First-principles data

Formula, Space group, System, Method, Remark, Calculated smallest direct gap [eV], measured
Na2HCl, No. 166, -0.5% (10-10) biaxial strain, r2SCAN+D3(BJ), -, 4.617, -
silicon(IV) oxide, No. 182, -, PBE0@PBE, -, 8.053, "SiO2 (P42/mnm): optical gap 8.75 eV (single crystal, 290 K, optical absorption threshold)"
rock-salt AgBr, Fm-3m, -, DFT-HSE06, -, 3.789, "AgBr (phase not stated): smallest direct gap 4.44 eV (4.2 K, exciton peak plus binding energy, optical absorption)"
Y3Si6N11, P4bm, -, HSE06@PBE, -, 4.458, -
paraelectric lithium metatantalate, -, -, HSE06@PBE, -, 5.251, LiTaO3 (R3c): smallest direct gap 4.9 eV (298 K)
PdCs2I2F4, No. 12, -, HSE06@PBE, -, 1.350, -
Cs5ClBr4, I4/m, +4.5% shear strain between [100] and [001], BLYP, -, 4.213, -
ZrHfS4, No. 164, -1.5% [1-100] uniaxial strain, HSE06@PBE, -, 2.530, -
lithium indate, No. 129, -0.75% (001) biaxial strain, PBE+D3(BJ), doubtful, 1.233, -
SnSiO4, No. 65, +2% (001) biaxial strain, HSE06@PBE, -, 3.704, -
GaInP2, No. 115, in the InGaAs2 lattice, DFT (LDA), doubtful: the gap is so narrow that the bands may be crossed or inverted, 0.087, "unstrained Ga0.5In0.5P (alloy, F-43m): band gap 1.9 eV (298 K, direct, random alloy (disordered Ga/In))"
indium monophosphide, -, -, GW (G0W0@PBE), -, 1.220, "band gap 1.35 eV (sphalerite, at Γ)"